Computed values

LDA gives TlCdAsCl₆ in P312 a hole effective mass mh* harmonically averaged over directions of 1.632 m_0. r²SCAN gives Ag₂ZnSiTe₄ in I4̄2m an E_form of -0.20 eV/atom. SCAN gives MgAg₂GeSe₄ in I4̄2m an average volume per atom of 25.7 Å³/atom. PBEsol predicts that Y₃LuNi₄Sb₄ in P4̄3m has an average lattice thermal conductivity at 300 K of 6.018 W m⁻¹ K⁻¹ and an isotropic average of the lattice thermal conductivity tensor at 300 K in the absence of isotopic disorder of 6.099 W m⁻¹ K⁻¹. HISS predicts that Cd₄Zn₃S₅Te₂ in R3m (biaxial ε∥ = +0.5%, (0001) plane) has a theoretical Eg^dir of 0.889 eV, an elastic strain energy of 0.380 meV atom⁻¹ and a mean in-plane normal stress in the tension-positive convention of 0.496 GPa. LDA predicts that C3S in P4̄3m has a largest normal-mode wavenumber at the simulation cell's Brillouin-zone center of 929.4 1/cm. PET-OMat-S (machine-learned potential) predicts that Al₂Co₃RhNi₂ in Fmmm has a θD^el of 364.6 K. LDA predicts that TiSnS₄ in P3m1 (biaxial ε∥ = -2%, (0001) plane) has an elastic strain energy of 8.993 meV atom⁻¹ and a mean in-plane normal stress in the tension-positive convention of -3.735 GPa. PET-OMat-S (machine-learned potential) predicts that MnCuGa in P6₃/mmc (remark: without LO-TO splitting) has an ω_max(Γ) of 252 1/cm. Experiment gives MnCo2Ge (Fm-3m) an ordered moment of 3.25 μB (for Mn, XMCD). r²SCAN predicts that MnCo₂Ge in Fm3̄m has a density of states within about 0.2 eV of the Fermi energy of 0.322 states/eV per atom, a Fermi velocity averaged over the Fermi surface of 5.358 10⁵ m/s, an electron spin polarization in an energy window around EF of 78.14 % and a highest spin moment of any atom of 3.246 μB. LDA predicts that BaYSb in P4/nmm (constrained to the BaCaSb lattice) has a theoretical bandgap energy of 0.00 eV. PBEsol predicts that ZrMoSi₂ in Pmm2 has a bulk modulus of 160 GPa. r2SCAN+SOC predicts that A15 Mo3Sn in Pm-3n (-1.6% biaxial strain in the (110) plane) has a density of states within about 0.2 eV of the Fermi energy of 0.556 states/eV per atom, an elastic strain energy of 10.87 meV atom⁻¹ and a mean in-plane normal stress in the tension-positive convention of -6.705 GPa. PBEsol predicts that ordered Sn₀.₂₅Si₀.₇₅ in R3̄m has an average volume per atom of 23.3 Å³/atom. HSE06 gives PdPtZn₁₀ in C2/m an average volume per atom of 14.4 Å³/atom. HSE06 predicts that CsBaBi in P4/nmm has a largest normal-mode wavenumber at the simulation cell's Brillouin-zone center of 106.7 1/cm.